{"formula": "Na₂LaSbTe₄", "sg": "P2/m", "xc": "HSE06", "calculated min. direct gap [eV]": 1.768}
{"formula": "ordered PtSe₀.₅S₀.₅", "sg": "Fmmm", "xc": "r²SCAN", "calculated min. direct gap [eV]": 0.510}
{"formula": "ordered AlP₀.₇₅Sb₀.₂₅", "sg": "P3m1", "case": "at the lattice parameters of Ga₄P₃Sb", "xc": "PBE0-1/3", "calculated min. direct gap [eV]": 2.276}
{"formula": "Ga2AlNP2", "sg": "I-4m2", "case": "-3.6% biaxial strain in the (001) plane, other dimensions held", "xc": "LDA (VWN)", "calculated min. direct gap [eV]": 0.502}
{"formula": "Li₄AgCl₅", "sg": "R3m", "xc": "LDA", "calculated min. direct gap [eV]": 2.602}
{"formula": "CuAgAl₂C₂O₂Cl₈", "sg": "P1", "case": "uniaxial strain ε = +1.5% along [010]", "xc": "HSE06+D3(BJ)", "calculated min. direct gap [eV]": 5.464}
{"formula": "ZnTe", "sg": "P63mc", "case": "at 2 GPa", "measured": "ZnTe (F-43m) at ambient pressure: band gap = 2.39 eV (2 K)", "xc": "RS-DDH", "calculated min. direct gap [eV]": 2.293}
{"formula": "BeGeN₂", "sg": "I4̄2d", "case": "under biaxial strain of +1.6% in the (001) plane", "measured": "unstrained BeGeN2 (Pmc21): band gap = 4.9 eV (powder, diffuse reflectance)", "xc": "HSE06", "calculated min. direct gap [eV]": 4.343}
{"formula": "TlMgInCl₆", "sg": "P312", "xc": "HSE06", "calculated min. direct gap [eV]": 4.729}
{"formula": "WMo₂S₅Te", "sg": "P3m1", "case": "under biaxial strain of +1% in the (0001) plane", "xc": "GFN1-xTB (tight binding)", "remark": "doubtful: it relaxed to a cell whose proportions differ from the given one's by over 8%", "calculated min. direct gap [eV]": 0.584}
{"formula": "orthorhombic GeS", "sg": "Pnma", "case": "-1.6% uniaxial strain along [001]", "measured": "unstrained GeS (Pnma): smallest direct gap = 1.7 eV (single crystal, 20 K, photoreflectance)", "xc": "r2SCAN+rVV10", "calculated min. direct gap [eV]": 1.246}
{"formula": "SrCa₅O₆", "sg": "C2/m", "case": "under biaxial strain of -0.5% in the (001) plane", "xc": "HSE06", "calculated min. direct gap [eV]": 5.472}
{"formula": "GeSi₅", "sg": "I4̄m2", "xc": "SCAN0", "calculated min. direct gap [eV]": 1.950}
{"formula": "RbPBr₆", "sg": "C2/m", "case": "under biaxial strain of +3% in the (001) plane", "xc": "PBEsol", "calculated min. direct gap [eV]": 0.369}
{"formula": "Ba₂Ca₂As₂O", "sg": "I4/mmm", "xc": "r²SCAN", "calculated min. direct gap [eV]": 0.838}
{"formula": "RbTcF6", "sg": "Fm-3m", "case": "+2% biaxial strain in the (110) plane", "xc": "HSE06", "remark": "doubtful", "calculated min. direct gap [eV]": 2.145}